First-principles data

* ZrRuZn5 in P4/mmm: TM density of states N(E) averaged over approximately EF ± 0.2 eV 0.648 states/eV per atom
* Lu4PAsSb2 in P2/m: PET-OMAD-S (machine-learned potential) incompressibility 60 GPa
* SrPdH6 in R-3m, at the lattice parameters of SrNiH6: rMS-RPBEl median energy of optical transitions 5.320 eV
* AlGeSb in P-3m1, at the lattice parameters of GaGeSb: LAK density of states N(E) averaged over approximately EF ± 0.2 eV 0.050 states/eV per atom
* Ag3InGa2Se6 in C2/m: DFT-r2SCAN density of states N(E) averaged over approximately EF ± 0.4 eV 0.284 states/eV per atom
* In2Ga5P7 in R3m, uniaxial [0001] strain of +1.5%: DFT-r2SCAN mean atomic volume 22.0 Å³ per atom
* Ba4BiO6 in R-3c: DFT-HSE06 density of states N(E) averaged over approximately EF ± 0.4 eV 0.227 states/eV per atom
* CdSr2MnO5 in Immm: DFT (LDA) (remark: not the ground state) ΔEf -2.37 eV atom⁻¹
* SmNi3B2 in P6/mmm: DFT-PBEsol density of states N(E) averaged over approximately EF ± 0.2 eV 1.595 states/eV per atom, spin polarization near the Fermi level 67.30 %, max. atomic spin moment ms 5.387 μ_B
* InGaAlN3 in P3m1: DFT-r2SCAN wavenumber of the lowest-lying optical phonon at the Brillouin zone centre (negative if imaginary) 96.44 1/cm
* Mg6MnAs2 in P-62m, uniaxial [0001] strain of -1.5%: TM density of states N(E) averaged over approximately EF ± 0.2 eV 0.520 states/eV per atom, spin polarization near the Fermi level -58.95 %, max. atomic spin moment ms 3.608 μ_B, elastic strain energy 0.680 meV/atom, applied uniaxial stress (σ > 0 for tension) -0.701 GPa
* HfZr2Ru4Ge4 in Immm: PET-OMat-S (machine-learned potential) GH 56.98 GPa, E_Hill 154.1 GPa, ν_VRH 0.353, polycrystalline longitudinal sound velocity 5.127 km/s, transverse acoustic velocity vT in polycrystalline form 2.446 km/s, elastic-constant Debye temperature TD 320.2 K
* In2Si in Fm-3m: DFT-PBEsol mean atomic volume 24.6 Å³ per atom
* InBi in P-6m2, -2% uniaxial strain along [0001]: rev-vdW-DF2 computed band gap Eg 0.00 eV
* Fe2Ni in Cmcm: DFT-HSE06 net spin moment 2.19 μB per atom
* Pt4CoNiCu8 in P2/m: SOGGA net spin moment 0.15 μB per atom
* carbon tetrafluoride (CF4) in Fdd2: PBEsol+D3(BJ) computed minimum direct energy gap 9.342 eV
* U2PdC2 in I4/mmm: DFT-PBEsol incompressibility 171 GPa
* MgZrAu in P4/nmm: DFT-r2SCAN C33 78.06 GPa, C44 67.44 GPa, ν_VRH 0.269, polycrystalline longitudinal sound velocity 3.902 km/s, transverse acoustic velocity vT in polycrystalline form 2.193 km/s, elastic-constant Debye temperature TD 267.0 K
* calcium ferrite-type CaAl2O4, P = 8 GPa: DFT-r2SCAN me* 0.85 m_e
* In2GaAlN4 in Imm2, biaxial ε∥ = +2%, (001) plane: TPSSh computed minimum direct energy gap 1.276 eV
* CaAuCd3 in I4mm: PET-OMat-S (machine-learned potential) C44 18.99 GPa, ν_VRH 0.407
* C6H9N3S2 in P21, at 0.5 GPa: PBEsol+D3(BJ) direction-averaged hole mass mh (harmonic mean) 4.103 m_e
* Sb4As2TeS3 in Cm: TM computed band gap Eg 0.24 eV
* CrFePt6 in P4/mmm, biaxial ε∥ = +1.6%, (110) plane: vdW-DF-cx density of states N(E) averaged over approximately EF ± 0.2 eV 1.241 states/eV per atom, spin polarization near the Fermi level 33.08 %, max. atomic spin moment ms 3.287 μ_B
* Ga3Al2N4Sb in Cm, biaxial ε∥ = +2%, (001) plane: DFT-PBEsol mean atomic volume 13.5 Å³ per atom
* CaLi4P2 in R-3m: WC computed band gap Eg 1.00 eV
* tetragonal calcium titanate, uniaxial [110] strain of -0.75%: MACE-MPA-0 (machine-learned potential) mean atomic volume 11.5 Å³ per atom; vs lab value: unstrained CaTiO3 (I4/mcm): volume 11.76 Å³/atom (298 K, diffraction)
* NiMoF6 in R-3: MACE-MPA-0 (machine-learned potential) GH 24.79 GPa, E_Hill 56.11 GPa, C11 52.03 GPa, C12 -5.96 GPa, C13 20.20 GPa, C33 78.00 GPa
* Sc4RuRh in I422, P = 4 GPa: DFT-r2SCAN density of states N(E) averaged over approximately EF ± 0.2 eV 0.921 states/eV per atom, GH 28.06 GPa, E_Hill 77.81 GPa, C11 172.3 GPa, C12 105.4 GPa, C13 66.53 GPa
* BaAgGa3 in I4mm: SCAN+rVV10 mean atomic volume 22.5 Å³ per atom
* Ta2NbMo3 in I4/mmm, biaxial ε∥ = -0.75%, (001) plane: DFT-r2SCAN mean atomic volume 16.5 Å³ per atom